Simulation summary

| Crystal | Symmetry | Case | Theory | Remark | Result | experiment |
|---|---|---|---|---|---|---|
| InGa2Al2N5 | #8 | uniaxial strain ∥ [001]: +0.8% | PET-OMat-S (machine-learned potential) | - | average volume per atom 12 Å³ per atom | - |
| Ca2TiZrO6 | P4/mcc | - | r2SCAN | doubtful: it includes the strain energy of another functional's geometry | formation enthalpy -3.5 eV atom⁻¹ | - |
| Zn2SeS | #156 | uniaxial strain ∥ [11-20]: +2% | HSE06 | - | theoretical band gap 2.6 eV | - |
| Re3B | Cmcm | at 5 GPa | r2SCAN | - | average volume per atom 12 Å³ per atom | Re3B (Cmcm) at ambient pressure: volume 12.21 Å³/atom (diffraction) |
| HfZrSn4S12 | - | sheet, uniaxial ε = +2% along the shortest lattice translation | MACE-MPA-0 (machine-learned potential) | - | strain energy per atom 3.155 meV per atom; in-plane uniaxial stress (+ tensile, − compressive) 1.240 N/m | - |
| GeSn6C | #6 | - | PBEsol | - | theoretical band gap 0.0 eV | - |
| TlYS2 | R-3m | on the lattice of TlBiS2 | PBE0@PBE | - | theoretical band gap 2.9 eV | - |
| Sc4InN5 | #12 | - | PET-MAD-S 1.6 (machine-learned potential) | without LO-TO splitting | highest phonon wavenumber at q = 0 (without LO–TO splitting) 599 1/cm | - |
| Rb2ClI | #166 | - | LDA | without LO-TO splitting | highest phonon wavenumber at q = 0 (without LO–TO splitting) 124 1/cm | - |
| Hf3Zr2Se6Te4 | P3m1 | - | PBE+D3(BJ) | - | density of states within about 0.4 eV of the Fermi energy 0.245 states/eV per atom | - |
| Ni3Ag3Sn2 | #6 | - | PET-OMat-S (machine-learned potential) | - | bulk elastic modulus 99 GPa | - |
| Cd2HgSeTe2 | #156 | - | PBE | - | average volume per atom 34 Å³ per atom | - |